compound & symmetry & system & functional & result & observed \\
\hline
Ta$_{4}$W & R$\bar{3}$m & -3% [11$\bar{2}$0] uniaxial strain & r2SCAN meta-GGA & a-axis lattice constant 4.641 Å; lattice constant c 14.33 Å; mass per unit volume 17.31 g/cm³; mean distance to the closest neighbouring atom 2.763 Å; minimum distance from Ta to its nearest neighbors 2.745 Å; d$_{max}$ from Ta to its first coordination shell 3.301 Å & - \\
AgI$_{6}$InNaY & R3 & biaxially strained by +1% in the (0001) plane & HSE06 hybrid DFT & a-axis lattice constant 8.002 Å; lattice constant c 22.18 Å; mass per unit volume 4.439 g/cm³; mean distance to the closest neighbouring atom 3.106 Å; minimum distance from I to its nearest neighbors 3.042 Å; d$_{max}$ from I to its first coordination shell 3.559 Å & - \\
Au2 K1 P1 Se4 & I222 & - & HSE06 hybrid DFT & a-axis lattice constant 6.445 Å; b-axis lattice constant 8.524 Å; lattice constant c 8.643 Å; mass per unit volume 5.455 g/cm³; mean distance to the closest neighbouring atom 2.446 Å; minimum distance from P to its nearest neighbors 2.234 Å & - \\
O$_{6}$SbScSr$_{2}$ & I4/m & - & r2SCAN meta-GGA & a-axis lattice constant 5.662 Å; lattice constant c 8.126 Å; mass per unit volume 5.583 g/cm³; mean distance to the closest neighbouring atom 2.118 Å; minimum distance from Sc to its nearest neighbors 2.082 Å; d$_{max}$ from Sc to its first coordination shell 2.085 Å & O6SbScSr2 (tetragonal): density = 5.49 g/cm³ \\
RbLiBr2 & Immm & at a pressure of 6 GPa & r2SCAN meta-GGA & a-axis lattice constant 3.974 Å; b-axis lattice constant 6.894 Å; lattice constant c 14.87 Å; mass per unit volume 4.113 g/cm³; mean distance to the closest neighbouring atom 2.584 Å; minimum distance from Br to its nearest neighbors 2.361 Å & - \\
V3B2 & P4/mbm & - & r2SCAN meta-GGA & a-axis lattice constant 5.701 Å; lattice constant c 3.007 Å; mass per unit volume 5.928 g/cm³; mean distance to the closest neighbouring atom 2.081 Å & a = 5.746, c = 3.032 Å, density = 5.83 g/cm³ (X-ray) \\
Al4P3As & I-42m & +1.2% uniaxial strain along [001] & r2SCAN meta-GGA & a-axis lattice constant 5.501 Å; lattice constant c 11.17 Å; mass per unit volume 2.708 g/cm³; mean distance to the closest neighbouring atom 2.384 Å; minimum distance from P to its nearest neighbors 2.372 Å; d$_{max}$ from P to its first coordination shell 2.382 Å & - \\
Co$_{3}$V & Pm$\bar{3}$m & - & r2SCAN meta-GGA & a-axis lattice constant 3.476 Å; mass per unit volume 9.005 g/cm³; mean distance to the closest neighbouring atom 2.458 Å & a = 3.564 Å (polycrystal, X-ray diffraction) \\
Be$_{2}$Hg$_{2}$S$_{5}$Zn & I$\bar{4}$m2 & -2.4% [110] uniaxial strain & r2SCAN meta-GGA & a-axis lattice constant 3.701 Å; lattice constant c 28.39 Å; mass per unit volume 5.510 g/cm³; mean distance to the closest neighbouring atom 2.278 Å; minimum distance from Hg to its nearest neighbors 2.536 Å; d$_{max}$ from Hg to its first coordination shell 2.538 Å & - \\
Si$_{4}$W$_{3}$ & I4/mmm & - & r2SCAN meta-GGA & a-axis lattice constant 3.182 Å; lattice constant c 19.00 Å; mass per unit volume 11.46 g/cm³; mean distance to the closest neighbouring atom 2.576 Å; minimum distance from Si to its nearest neighbors 2.563 Å; d$_{max}$ from Si to its first coordination shell 3.182 Å & - \\
TiAlO3 & R-3 & +0.5% biaxial strain in the (0001) plane & r2SCAN meta-GGA & a-axis lattice constant 4.919 Å; lattice constant c 13.71 Å; mass per unit volume 4.260 g/cm³; mean distance to the closest neighbouring atom 1.890 Å; minimum distance from O to its nearest neighbors 1.859 Å; d$_{max}$ from O to its first coordination shell 2.105 Å & - \\
AlGaSe$_{4}$Sr & P4/nbm & - & r2SCAN meta-GGA & a-axis lattice constant 7.807 Å; lattice constant c 6.227 Å; mass per unit volume 4.377 g/cm³; mean distance to the closest neighbouring atom 2.528 Å & - \\
rock-salt OSr & - & - & GGA-PBEsol & a-axis lattice constant 5.122 Å; mass per unit volume 5.121 g/cm³; mean distance to the closest neighbouring atom 2.561 Å & a = 5.16 Å (powder, X-ray diffraction), density = 5.02 g/cm³ \\
alpha-BeO & - & +1.2% [1$\bar{1}$00] uniaxial strain & r2SCAN meta-GGA & a-axis lattice constant 2.717 Å; lattice constant c 4.369 Å; mass per unit volume 2.997 g/cm³; mean distance to the closest neighbouring atom 1.648 Å; minimum distance from O to its nearest neighbors 1.648 Å; d$_{max}$ from O to its first coordination shell 1.656 Å & unstrained BeO (bromellite, P63mc): density = 3.017 g/cm³ (single crystal, natural crystals, about 98% BeO); unstrained BeO (hP4, P63mc): a = 2.7 Å \\
CN$_{3}$Nb$_{4}$ & P$\bar{3}$m1 & - & r2SCAN meta-GGA & a-axis lattice constant 3.000 Å; lattice constant c 11.06 Å; mass per unit volume 8.197 g/cm³; mean distance to the closest neighbouring atom 2.198 Å & - \\
rock-salt CaO & Fm-3m & at 4 GPa & r2SCAN meta-GGA & a-axis lattice constant 4.744 Å; mass per unit volume 3.488 g/cm³; mean distance to the closest neighbouring atom 2.372 Å; minimum distance from Ca to its nearest neighbors 2.372 Å; d$_{max}$ from Ca to its first coordination shell 2.372 Å; dilatation ΔV/V -3.140 % & CaO (Fm-3m) at ambient pressure: a = 4.811 Å, density = 3.25 g/cm³ (298 K) \\
Se$_{4}$Sn$_{2}$Te$_{2}$Zr & P3m1 & biaxially strained by +0.75% in the (0001) plane & r2SCAN+D3(BJ) & a-axis lattice constant 3.916 Å; lattice constant c 19.08 Å; mass per unit volume 5.895 g/cm³; mean distance to the closest neighbouring atom 2.766 Å; minimum distance from Se to its nearest neighbors 2.690 Å; d$_{max}$ from Se to its first coordination shell 2.743 Å & - \\
Cs$_{2}$Se & Fdd2 & - & r2SCAN meta-GGA & a-axis lattice constant 10.77 Å; b-axis lattice constant 19.53 Å; lattice constant c 5.506 Å; mass per unit volume 3.956 g/cm³; mean distance to the closest neighbouring atom 3.526 Å & Cs2Se (phase not stated): density = 4.39 g/cm³ (pycnometric) \\
Ge$_{2}$STe & Cm & - & GGA-PBEsol & a-axis lattice constant 7.140 Å; b-axis lattice constant 3.980 Å; lattice constant c 6.799 Å; mass per unit volume 5.553 g/cm³; mean distance to the closest neighbouring atom 2.588 Å; conventional unit-cell parameter β 109.3 deg & - \\
SiTe$_{2}$ & I$\bar{4}$2d & +0.8% [001] uniaxial strain & r2SCAN meta-GGA & a-axis lattice constant 6.449 Å; lattice constant c 9.981 Å; mass per unit volume 4.533 g/cm³; mean distance to the closest neighbouring atom 2.529 Å; minimum distance from Si to its nearest neighbors 2.529 Å; d$_{max}$ from Si to its first coordination shell 2.529 Å & unstrained SiTe2 (phase not stated): density = 4.39 g/cm³ \\
Sb$_{2}$Se$_{2}$Te & R$\bar{3}$m & -3% [11$\bar{2}$0] uniaxial strain & r2SCAN+D3(BJ) & a-axis lattice constant 4.108 Å; lattice constant c 29.83 Å; mass per unit volume 6.168 g/cm³; mean distance to the closest neighbouring atom 2.851 Å; minimum distance from Sb to its nearest neighbors 2.782 Å; d$_{max}$ from Sb to its first coordination shell 3.138 Å & unstrained Sb2Se2Te (hexagonal, R-3m): a = 4.12, c = 29.5 Å (single crystal, approximate, end of single-phase solid solution range) \\
Al$_{2}$WZn & I$\bar{4}$m2 & at 15 GPa & r2SCAN meta-GGA & a-axis lattice constant 3.609 Å; lattice constant c 8.226 Å; mass per unit volume 9.399 g/cm³; mean distance to the closest neighbouring atom 2.552 Å; minimum distance from Zn to its nearest neighbors 2.552 Å; d$_{max}$ from Zn to its first coordination shell 2.736 Å & - \\
Cl$_{3}$Te & Cm & at 2 GPa & HSE06+D3 & a-axis lattice constant 6.193 Å; b-axis lattice constant 11.25 Å; lattice constant c 6.587 Å; mass per unit volume 3.578 g/cm³; mean distance to the closest neighbouring atom 2.444 Å; minimum distance from Cl to its nearest neighbors 2.368 Å & - \\
NbS$_{4}$Sn & C2/m & - & r2SCAN+D3(BJ) & a-axis lattice constant 13.13 Å; b-axis lattice constant 3.531 Å; lattice constant c 6.444 Å; mass per unit volume 4.318 g/cm³; mean distance to the closest neighbouring atom 2.494 Å; Sn–neighbour distance averaged over the 6 closest atoms 2.586 Å & - \\
Si3Ge2Sn & I-4m2 & - & r2SCAN meta-GGA & a-axis lattice constant 4.019 Å; lattice constant c 17.15 Å; mass per unit volume 4.176 g/cm³; mean distance to the closest neighbouring atom 2.437 Å; minimum distance from Sn to its nearest neighbors 2.588 Å; d$_{max}$ from Sn to its first coordination shell 2.588 Å & - \\
AgS$_{2}$Y & P3m1 & - & r2SCAN meta-GGA & a-axis lattice constant 4.033 Å; lattice constant c 6.634 Å; mass per unit volume 4.637 g/cm³; mean distance to the closest neighbouring atom 2.568 Å; S–neighbour distance averaged over the 4 closest atoms 2.661 Å & - \\
LuSe$_{4}$Ta & P2/c & -2% [010] uniaxial strain & HSE06 hybrid DFT & a-axis lattice constant 6.511 Å; b-axis lattice constant 6.803 Å; lattice constant c 6.781 Å; mass per unit volume 7.649 g/cm³; mean distance to the closest neighbouring atom 2.563 Å; minimum distance from Lu to its nearest neighbors 2.852 Å & - \\
Cu$_{3}$S$_{4}$Sb & P$\bar{4}$3m & +2.4% [111] uniaxial strain & r2SCAN meta-GGA & a-axis lattice constant 5.392 Å; mass per unit volume 4.670 g/cm³; mean distance to the closest neighbouring atom 2.311 Å; minimum distance from Cu to its nearest neighbors 2.285 Å; d$_{max}$ from Cu to its first coordination shell 2.299 Å; average transverse strain -0.685 % & unstrained Cu3S4Sb (famatinite, I-42m): density = 4.687 g/cm³ (298 K, mineral, pycnometric) \\
AlIn$_{4}$N$_{5}$ & Imm2 & +2.4% [010] uniaxial strain & r2SCAN meta-GGA & a-axis lattice constant 3.436 Å; b-axis lattice constant 17.72 Å; lattice constant c 4.772 Å; mass per unit volume 6.357 g/cm³; mean distance to the closest neighbouring atom 2.059 Å; minimum distance from Al to its nearest neighbors 1.903 Å & - \\
Cl3H4NPb & R3, no. 146 & at a pressure of 8 GPa & r2SCAN meta-GGA & a-axis lattice constant 6.954 Å; lattice constant c 10.42 Å; mass per unit volume 3.785 g/cm³; mean distance to the closest neighbouring atom 1.549 Å; minimum distance from N to its nearest neighbors 1.019 Å; d$_{max}$ from N to its first coordination shell 1.031 Å & - \\
RbKCd2P2 & P-3m1 & - & r2SCAN meta-GGA & a-axis lattice constant 4.409 Å; lattice constant c 10.30 Å; mass per unit volume 3.937 g/cm³; mean distance to the closest neighbouring atom 2.903 Å & - \\
BaCa$_{2}$OSb$_{2}$Sr & I4mm & biaxially strained by -1.2% in the (001) plane & HSE06 hybrid DFT & a-axis lattice constant 4.779 Å; lattice constant c 17.64 Å; mass per unit volume 4.654 g/cm³; mean distance to the closest neighbouring atom 2.804 Å; minimum distance from Ca to its nearest neighbors 2.395 Å; d$_{max}$ from Ca to its first coordination shell 2.395 Å & - \\